Computed values

[r2SCAN+rVV10] Ti4SnC2Se in P-6m2: theoretical energy gap = 0.00 eV
[r2SCAN+D3(BJ)] diindium pentatelluride(II), two-dimensional (2D) nanosheet, layer number N = 1 (remark: doubtful: the cells may differ in a second way, such as a distortion that only some of them made, so their differences needn't come from the stated change): effective mass of electrons = 0.39 mₑ
[r²SCAN] Sc2 Zn1 in I4/mmm, (100) facet, thickness t = 4.9 Å: density of states N(E) averaged over approximately EF ± 0.2 eV = 1.297 states/eV per atom
[HSE06] Al2 C2 Cr1 Nb3 in P3m1, (112̄0) facet, thickness t = 7.6 Å: net magnetic moment μ = 0.27 Bohr magnetons per atom
[HSE06] KBiSe2 in R3m, (11-20) surface, 8.4 Å film: electron affinity χ = 2.45 eV
[r2SCAN+SOC] Lu2Pt in Pnma, (010) surface, 9.2 Å film: electron work function = 3.28 eV
[rVV10] Mo3 S2 Te6 W1 in Cm, neutral antisite Mo on the Te sublattice (Mo(Te)) (site 2 of 6), 24-atom supercell, referenced to the pure elements (remark: doubtful): formation energy = 3.81 eV
[r²SCAN] Zn4CdS3Se2 in Immm: D_calc = 5.757 g cm⁻³, mean NN distance = 2.564 Å, a = 3.694 Å, b = 5.277 Å, cell parameter along the c axis = 18.58 Å, Cd–neighbour distance averaged over the 6 closest atoms = 2.675 Å
[optPBE-vdW] WZnAl2 in I4/mmm: density of states N(E) averaged over approximately EF ± 0.4 eV = 0.107 states/eV per atom
[PBEsol] YNi4GaAl2 in R-3m, neutral Al-on-Y antisite, 32-atom cell (remark: doubtful: the average over energy may be far from the value at the Fermi level itself, and can even change the other way): density of states N(E) averaged over approximately EF ± 0.4 eV = 0.497 states/eV per atom
[HSE06] As1 Ca1 Pt1 in P6̄m2: theoretical energy gap = 0.00 eV [lab value: As1 Ca1 Pt1 (I41md): band gap 0 eV (a metal, no gap)]
[TM] Ag2 S6 Se1 V3 in P31m, neutral antisite Ag on the vanadium sublattice (Ag(V)), supercell of 36 atoms: density of states N(E) averaged over approximately EF ± 0.4 eV = 0.330 states/eV per atom
[MACE-MPA-0 (machine-learned potential)] Mo12 Pb3 Rh1 in Fm3̄: shear sound speed (polycrystalline) = 2.584 km/s, Debye temperature ΘD from the average sound velocity = 338.5 K
[r²SCAN] Ru1 Si2 V5 in P4̄m2, neutral vanadium monovacancy (v(V)) (site 2 of 2), supercell of 32 atoms: density of states N(E) averaged over approximately EF ± 0.4 eV = 0.656 states/eV per atom
[HISS] F6 Sr1 V1 Zn1 in P312, (112̄0) facet, thickness t = 8.1 Å: net magnetic moment μ = 0.33 Bohr magnetons per atom
[rVV10] S8 Sn2 Ti1 V1 in P2/m, two-dimensional (2D) nanosheet, 2-layer: net magnetic moment μ = 0.01 Bohr magnetons per atom
[HISS] Se2 Sm1 Tl1 in R3̄m: theoretical energy gap = 0.00 eV
[MACE-MPA-0+D3(BJ) (machine-learned potential)] cadmium sulfide (CdS) in Cm: volume per atom = 25.3 Å³ per atom [lab value: CdS (F-43m): volume 24.81 Å³/atom (diffraction)]
[PBEsol] Ca1 In4 Ni1 in Cmcm, (110) facet, thickness t = 4.2 Å (remark: doubtful): density of states N(E) averaged over approximately EF ± 0.2 eV = 0.744 states/eV per atom
[PBEsol] ditantalum silicide (Ta₂Si) in I4/mcm, Fe substitutional on Si (Fe(Si)), sublattice concentration 1/8: density of states N(E) averaged over approximately EF ± 0.4 eV = 0.588 states/eV per atom
[PBEsol] Ni1 Rh1 Si4 in R3̄m, (112̄0) facet, thickness t = 7.8 Å: electron work function = 5.00 eV
[TM] Co3 Fe2 Ni2 in C2/m, (100) facet, thickness t = 3.8 Å: density of states N(E) averaged over approximately EF ± 0.2 eV = 0.957 states/eV per atom, near-EF spin polarization = -64.38 %, maximum local spin moment = 3.038 μ_B
[TM] C2 Ca1 Co1 Fe1 in I4̄m2, Cd substitutional on Ca (Cd(Ca)), sublattice concentration 1/5: density of states N(E) averaged over approximately EF ± 0.4 eV = 0.410 states/eV per atom
[Stillinger-Weber (force field)] Cd3 Se2 Te3 Zn2 in Imm2: G_Hill = 21.99 GPa, VRH Young's modulus = 57.57 GPa, Poisson's ratio from the Hill-averaged bulk and shear moduli = 0.309, longitudinal wave velocity of the polycrystalline aggregate = 3.717 km/s, shear sound speed (polycrystalline) = 1.954 km/s, Debye temperature ΘD from the average sound velocity = 211.6 K
[HSE06] As1 Pd1 Rh1 in P6̄2m, (101̄0) facet, thickness t = 22.3 Å: electron work function = 4.70 eV
[HSE06] Mg1 O3 V1 in Cmcm, (110) facet, thickness t = 9.3 Å: mean NN distance = 1.772 Å, vertical distance between the film's topmost and bottommost nuclei = 7.972 Å, closest atom–atom distance = 1.631 Å
[rev-vdW-DF2] Ag2 Ba1 Ge1 S4 in I222, neutral S monovacancy (V(S)), 32-atom supercell, referenced to the pure elements (remark: doubtful: it includes the strain energy of another functional's geometry): formation energy = 1.73 eV
[PBEsol] Hf1 S1 Se3 Ti1, Ga substitutional on Ti (Ga(Ti)) in a sheet, sublattice concentration 1/6: electron work function = 5.72 eV
[TM] B1 P1 Se4 in I4̄, (100) facet, thickness t = 8.4 Å: E_vac − E_VBM = 5.34 eV
[r²SCAN] Ga3SiCN3 in Pm, neutral N-on-Ga antisite (site 1 of 3), 32-atom cell: M_tot per cell = 2 μ_B, maximum local spin moment = 0.696 μ_B
[LDA] Pt1 Rh2 Ru1 in I4/mmm: density of states N(E) averaged over approximately EF ± 0.4 eV = 1.197 states/eV per atom
[r²SCAN] Al2 Ru3 W1, (110)-oriented slab, approximately 8 Å thick, {110} in cubic notation, with gallium replacing the outermost aluminum: density of states N(E) averaged over approximately EF ± 0.2 eV = 0.573 states/eV per atom